## B20 manganese monogermanide, (0 0 1) slab, film thickness 7.1 Å
r2SCAN results
magnetic moment: 1.5 μB per atom

## CoPtNi (Imm2), (1 0 0) slab, film thickness 5.3 Å
PBE results
magnetic moment: 1.1 μB per atom

## MnAsPO6 (P312)
LDA+U results
magnetic moment: 0.6 μB per atom

## Fe3CoB2 (Fmm2)
LDA results
magnetic moment: 0.9 μB per atom

## NbTaTi2O8 (C2/m)
PBE results
magnetic moment: 0.1 μB per atom

## VFe (R-3m)
rSCAN results
remark: doubtful
magnetic moment: 0.4 μB per atom
lab value: VFe (Pm-3m): net moment 0.41 μB/atom (roughly)

## L12 PdNi3, (1 1 1) slab, film thickness 6.3 Å
PBE results
magnetic moment: 0.6 μB per atom

## chromium(II) bromide (CrBr2) (C2/m), isolated sheet, 1-layer slab
r²SCAN+rVV10 results
remark: not the ground state
magnetic moment: 1.3 μB per atom

## CoCu (P-6m2), (11-20) slab, film thickness 12.3 Å
RPBE results
magnetic moment: 0.8 μB per atom

## chromium(II) fluoride (CrF2) (P2_1/c), (0 0 1) slab, film thickness 4.7 Å
r2SCAN results
magnetic moment: 1.3 μB per atom

## HfWV2O8 (Pmmm)
PBE results
magnetic moment: 0.3 μB per atom

## CrTaN2 (Cm), (010) surface, 6.2 Å film
r2SCAN results
remark: not the ground state
magnetic moment: 0.5 μB per atom

## PdNi2 (I4/mmm)
PBE results
magnetic moment: 0.5 μB per atom

## iron monoantimonide (FeSb) (P6_3/mmc), (11-20) slab, film thickness 4.0 Å
PBEsol results
magnetic moment: 1.0 μB per atom

## CoPtAl2 (P21), (001) surface, 4.7 Å film
PBEsol results
magnetic moment: 0.2 μB per atom

## manganese selenite (MnSeO3) (Pnma), (1 0 0) slab, film thickness 9.0 Å
r2SCAN results
remark: not the ground state
magnetic moment: 1.0 μB per atom